Computed values

## ZrTa3C4 (C2/m), +0.5% biaxial strain in the (001) plane
DFT-r2SCAN results
cell volume per atom: 11.6 Å^3/atom

## Ta2W3MoN6 (P3m1), +1% biaxial strain in the (11-20) plane
PET-OMat-S (machine-learned potential) results
strain energy: 2.292 meV/atom
mean in-plane stress σ∥ (positive = tensile): 3.249 GPa

## caesium bromide (F-43m)
MACE-MPA-0+D3(BJ) (machine-learned potential) results
cell volume per atom: 65.6 Å^3/atom

## 4H-carborundum, started as P63mc
GFN1-xTB (tight binding) results
E − E(P3m1): 4.48 meV/atom

## Y3MnCo (Pnnm)
DFT-PBE results
magnetic moment: 0.42 μB/atom

## W3GeSi5 (Cm), +1.5% shear strain between [001] and [010]
DFT-PBE results
strain energy: 1.935 meV/atom
shear stress τ: 2.927 GPa

## In4Al2P5Sb (Cm)
PET-MAD-S 1.6 (machine-learned potential) results
frequency of the lowest Γ-point optical mode (negative values denote imaginary frequencies): 35.42 cm⁻¹

## B2 IrAl, at 3 GPa
DFT-PBEsol results
cell volume per atom: 13.2 Å^3/atom

## MgCuW2O8 (P2)
revTPSS results
DOS near EF (about ±0.4 eV): 0.192 states/eV per atom
degree of spin polarisation around EF: -91.93 %
maximum site-projected spin moment: 0.654 Bohr magnetons

## Hf2Nb3CN4 (Cm)
DFT-PBEsol results
lattice parameter a: 10.45 Å
b-axis length: 3.137 Å
lattice constant c: 7.680 Å
ρ: 10.63 g/cm^3
mean nearest-neighbor separation: 2.179 Å
lattice angle β of the conventional cell: 119.1 degrees

## B2 PdMn (Pm-3m), -1.5% biaxial strain in the (110) plane
DFT (LDA) results
cell volume per atom: 13.4 Å^3/atom
experiment: unstrained PdMn (Pm-3m): volume 15.63 Å³/atom (diffraction)

## SrCa3Zn2N4 (Amm2)
PBE0@PBE results
calculated minimum direct band gap: 2.483 eV